DFT results

half-Heusler ZrCoSb, at the lattice parameters of ZrCoBi
functional: HSE06
theoretical band-gap energy: 1.49 eV

WMoSe2Te2 in P-6m2, (0001) plane strained biaxially by -1.5%
functional: SevenNet-0+D3(BJ) (machine-learned potential)
V/N: 21.8 Å^3/atom

InGa2Al3N6 in Cm, uniaxial strain ∥ [001]: -0.5%
functional: r2SCAN
average electron effective mass: 0.25 m_e

GeSi2 in P-3m1
functional: HSE06
theoretical band-gap energy: 0.94 eV

CdZnSeS in Pmm2, (001) plane strained biaxially by -1%
functional: LDA+U
V/N: 22.6 Å^3/atom

GaB5N3P3 in P-6m2
functional: LDA
average electron effective mass: 0.32 m_e

NiSi in P4/mmm
functional: PBE
DOS within ~0.2 eV of EF: 0.439 states/eV per atom

wurtzite AlSb, wurtzite starting geometry
functional: SevenNet-0 (machine-learned potential)
formation enthalpy: -0.19 eV per atom
experiment: AlSb (F-43m): formation enthalpy -50.4 kJ/mol (298 K, tabulated standard enthalpy)

SnF4 in I4/mmm, +1.6% biaxial (001) strain at constant perpendicular cell length
functional: rev-vdW-DF2
remark: doubtful
direction-averaged hole mass mh (harmonic mean): 3.348 m_e

Sn2GeSi5 in Cm
functional: MACE-MPA-0 (machine-learned potential)
lowest zone-center optical phonon frequency (negative if imaginary): 63.15 cm-1

InGa3Se3S in P3m1, (0001) plane strained biaxially by +2%
functional: PET-OMat-S+D3(BJ) (machine-learned potential)
lowest zone-center optical phonon frequency (negative if imaginary): 20.23 cm-1

Ti2NbW3Al10 in P4mm, (110) plane strained biaxially by -1.5%
functional: LDA
theoretical band-gap energy: 0.00 eV

VN in P6_3/mmc
functional: AM05
remark: doubtful: it includes the strain energy of another functional's geometry
formation enthalpy: -1.42 eV per atom
experiment: VN (face centred cubic, Fm-3m): formation enthalpy -218 kJ/mol

MnS in Cmc2_1
functional: LDA
V/N: 18.1 Å^3/atom
experiment: MnS (F-43m): volume 21.95 Å³/atom (diffraction)

RhCoAl4 in P4/mmm
functional: PBEsol
formation enthalpy: -0.55 eV per atom

antiferrodistortive SrTiO3
functional: PBE
ΔE relative to P63/mmc: -38.41 meV/atom

Sn2GeSiO8 in C2/m
functional: vdW-DF-C09
formation enthalpy: -2.02 eV per atom

hexagonal WO3 in P6/mmm
functional: revPBE
formation enthalpy: -2.02 eV per atom
experiment: WO3 (monoclinic, P21/c): formation enthalpy -842.7 kJ/mol (298 K)

InGaN2 in P3m1
functional: PBE+D3
remark: doubtful: it includes the strain energy of another functional's geometry
formation enthalpy: -0.19 eV per atom

Sc7AlN8 in C2/m, +2.4% [100] uniaxial strain, lateral dimensions fixed
functional: PBEsol
energy difference ΔE with respect to the unstrained lattice: 7.025 meV/atom
axial stress under uniaxial loading (tensile positive): 8.569 GPa

Si6CGe5 in P3m1
functional: GFN1-xTB (tight binding)
V/N: 20.9 Å^3/atom

Ba3Cd2As4 in C2/m, uniaxial strain ∥ [010]: -2.4%
functional: PBE
a: 17.36 angstrom
unit-cell edge length b: 4.543 angstrom
cell length c: 7.489 angstrom
crystallographic density Dx: 5.681 g/cm³
average nearest-neighbour interatomic distance: 2.913 angstrom
minimum distance from Cd to its nearest neighbors: 2.751 angstrom
experiment: Ba3Cd2As4 (C2/m): a = 17.089, b = 4.608, c = 7.304 Å (single crystal, 296 K, single-crystal X-ray diffraction, on the paper's own axes)

VTiC2 in P-6m2
functional: PBE
V/N: 11.3 Å^3/atom

L12 MnZn3 in Pm-3m, ferromagnetic order
functional: r2SCAN
total magnetic moment per atom: 0.80 μB per atom